formula	space group	system	expt.	method	remark	result
Rb2MgCl2I2	I4/mmm, No. 139	substitutional bromine impurity at the iodine site, 1 in 10	-	HSE06	-	theoretical largest energy gap near the Fermi level 4.676 eV; theoretical energy gap between occupied and unoccupied states 4.676 eV
wurtzite BP	P63mc	neutral P-on-B antisite, 36-atom cell	undoped BP (adamantine, F-43m): band gap = 2.0 eV (300 K)	PBEsol+D3(BJ)	-	theoretical largest energy gap near the Fermi level 0.664 eV; theoretical energy gap between occupied and unoccupied states 0.000 eV
RbLiCl2	Cmcm, No. 63	substitutional sulfur impurity at the chlorine site (4-fold site), 1 in 24	-	HSE06	-	theoretical largest energy gap near the Fermi level 3.221 eV; theoretical energy gap between occupied and unoccupied states 2.077 eV; net spin magnetisation per cell 1 Bohr magnetons; largest atomic spin magnetic moment 0.668 Bohr magnetons
SnGeBi2Te5	R3m, No. 160	neutral missing bismuth atom (site 2 of 2), 36-atom cell	-	LDA	-	theoretical largest energy gap near the Fermi level 0.331 eV; theoretical energy gap between occupied and unoccupied states 0.000 eV
cesium hexachloroniobate(V)	R-3m, No. 166	substitutional zirconium impurity at the niobium site, 1 in 4	-	SCAN+rVV10	-	theoretical largest energy gap near the Fermi level 2.292 eV; theoretical energy gap between occupied and unoccupied states 0.000 eV
wurtz-stannite Cu2HgSiS4	-	substitutional zirconium impurity at the mercury site, 1 in 4	-	evGW0@PBEsol	-	theoretical largest energy gap near the Fermi level 1.031 eV; theoretical energy gap between occupied and unoccupied states 1.031 eV
calcium thiosilicate	Ama2, No. 40	neutral silicon-on-sulfur antisite defect (5-fold site), 28-atom cell	-	r²SCAN	doubtful	theoretical largest energy gap near the Fermi level 1.017 eV
silver aluminate	P63/mmc, No. 194	substitutional iron impurity at the aluminum site, 1 in 8	AgAlO2 (Pna21): optical gap = 2.8 eV (give or take 0.1, at an unstated temperature, by diffuse reflectance, on a powder)	HISS	-	theoretical largest energy gap near the Fermi level 3.541 eV; theoretical energy gap between occupied and unoccupied states 3.541 eV; net spin magnetisation per cell 5 Bohr magnetons; largest atomic spin magnetic moment 4.214 Bohr magnetons
ScIn2AlN4	P2/m, No. 10	-	-	LDA	-	theoretical largest energy gap near the Fermi level 0.911 eV; theoretical energy gap between occupied and unoccupied states 0.911 eV
alpha-cristobalite silica	-	neutral missing silicon atom, 24-atom cell	undoped SiO2 (phase not stated): band gap = 9.0 eV (300 K)	GW (G0W0@r²SCAN)	doubtful	theoretical largest energy gap near the Fermi level 3.208 eV
tricalcium aluminate	I4/mmm, No. 139	substitutional selenium impurity at the oxygen site (next to 1 Al), 1 in 30	-	SG4	-	theoretical largest energy gap near the Fermi level 2.481 eV; theoretical energy gap between occupied and unoccupied states 2.481 eV
chalcopyrite CuAlSe2	I-42d	-	band gap = 2.67 eV (chalcopyrite)	RS-DDH	-	theoretical largest energy gap near the Fermi level 2.272 eV; theoretical energy gap between occupied and unoccupied states 2.272 eV
WMo2Se3Te3	-	neutral selenium-on-tellurium antisite defect (next to 2 Mo and 1 W) in a sheet, 27-atom cell	-	sX-LDA	-	theoretical largest energy gap near the Fermi level 1.566 eV; theoretical energy gap between occupied and unoccupied states 1.566 eV
Zn2PN3	Cmc21, No. 36	substitutional antimony impurity at the phosphorus site, 8.33% Sb	undoped Zn2PN3 (Cmc21): band gap = 3.7 eV (powder, diffuse reflectance)	HSE06	-	theoretical largest energy gap near the Fermi level 3.716 eV; theoretical energy gap between occupied and unoccupied states 3.716 eV
germanium disulfide	P42/nmc, No. 137	substitutional titanium impurity at the germanium site, 1 in 8	undoped GeS2 (phase not stated): band gap = 3.4 eV	LDA	-	theoretical largest energy gap near the Fermi level 0.280 eV; theoretical energy gap between occupied and unoccupied states 0.280 eV
Mg2CdZn5O8	P3m1, No. 156	-	-	MS-PBEl	-	theoretical largest energy gap near the Fermi level 0.566 eV; theoretical energy gap between occupied and unoccupied states 0.566 eV
MgGeP2O8	C2/m, No. 12	neutral missing germanium atom, 48-atom cell	-	HISS	doubtful: a hybrid seldom loses a moment, so this one has probably kept a false state from its start	theoretical largest energy gap near the Fermi level 3.228 eV; theoretical energy gap between occupied and unoccupied states 0.400 eV; net spin magnetisation per cell 0.000 Bohr magnetons; largest atomic spin magnetic moment 0.689 Bohr magnetons
Sr4As2Te	I41/amd, No. 141	-	-	r²SCAN	-	theoretical largest energy gap near the Fermi level 1.577 eV; theoretical energy gap between occupied and unoccupied states 1.577 eV
V2CdBr6	-	neutral missing bromine atom (next to 1 Cd and 2 V) in a sheet, 27-atom cell	-	HSE06+SOC	not the ground state	theoretical largest energy gap near the Fermi level 2.653 eV; theoretical energy gap between occupied and unoccupied states 0.610 eV; net spin magnetisation per cell 17 Bohr magnetons; largest atomic spin magnetic moment 2.679 Bohr magnetons; magnitude of the largest atomic orbital magnetic moment 0.081 Bohr magnetons
CoI3	C2/m, No. 12	-	-	r²SCAN	-	theoretical largest energy gap near the Fermi level 0.894 eV; theoretical energy gap between occupied and unoccupied states 0.894 eV
rhombohedral potassium niobate	R3m, No. 160	-	-	DD-RSH-CAM	-	theoretical largest energy gap near the Fermi level 4.701 eV; theoretical energy gap between occupied and unoccupied states 4.701 eV
Ga2AlBAs4	R3m	-	-	HSE06	-	theoretical largest energy gap near the Fermi level 0.952 eV; theoretical energy gap between occupied and unoccupied states 0.952 eV
Cs2RbAsF6	Fm-3m, No. 225	substitutional lead impurity at the arsenic site, 1 in 4	-	LDA	doubtful: the moment doesn't fit the electron count, so bands are partly filled on this k-mesh	theoretical largest energy gap near the Fermi level 3.173 eV; theoretical energy gap between occupied and unoccupied states 0.000 eV
Ga5Al3AsSb7	Pmm2, No. 25	substitutional tin impurity at the aluminum site (site 2 of 3), 1 in 6	-	LAK	-	theoretical largest energy gap near the Fermi level 0.654 eV; theoretical energy gap between occupied and unoccupied states 0.000 eV
Mg3Cd5Te8	Pm	neutral Mg vacancy (site 2 of 3), 32-atom cell	-	HSE06	doubtful: a missing or small moment may come from starting with too little spin, or none	theoretical largest energy gap near the Fermi level 1.820 eV; theoretical energy gap between occupied and unoccupied states 0.000 eV
nickel oxide	R-3m, No. 166	substitutional germanium impurity at the oxygen site, 1 in 32	undoped NiO (R-3m): band gap = 3.5 eV (4 K, optical reflectivity)	HSE06+SOC	doubtful	theoretical largest energy gap near the Fermi level 1.534 eV; theoretical energy gap between occupied and unoccupied states 1.534 eV
molybdenum trioxide-II	P21/m, No. 11	-	MoO3 (α, orthorhombic, Pnma): optical gap = 3.1 eV (powder, 298 K, approximate, UV-Vis diffuse reflectance)	r²SCAN50	-	theoretical largest energy gap near the Fermi level 6.375 eV; theoretical energy gap between occupied and unoccupied states 6.375 eV
LaTeO4F	C2/m, No. 12	neutral missing oxygen atom (site 3 of 3), 28-atom cell	-	HSE06	-	theoretical largest energy gap near the Fermi level 4.132 eV; theoretical energy gap between occupied and unoccupied states 4.132 eV
rubidium silver bismuth chloride	I4/m, No. 87	substitutional oxygen impurity at the chlorine site (4-fold site), 1 in 18	-	PBEsol	doubtful	theoretical largest energy gap near the Fermi level 1.857 eV
Zn3AsBr2I	Pm	neutral Zn vacancy (next to 1 As and 3 Br), 28-atom cell	-	LDA	doubtful: the moment doesn't fit the electron count, so bands are partly filled on this k-mesh	theoretical largest energy gap near the Fermi level 1.032 eV; theoretical energy gap between occupied and unoccupied states 0.000 eV
InYAl2N4	P3m1, No. 156	under +3% of biaxial strain in the (0001) plane (on the ordered crystal's own axes)	-	PBEsol	-	theoretical largest energy gap near the Fermi level 1.309 eV; theoretical energy gap between occupied and unoccupied states 1.309 eV
rocksalt tin selenide	-	-	SnSe (phase not stated): band gap = 0.9 eV (indirect, bulk)	LDA	doubtful: the k-points may have missed a band edge, or a crossing of bands	theoretical largest energy gap near the Fermi level 0.283 eV; theoretical energy gap between occupied and unoccupied states 0.283 eV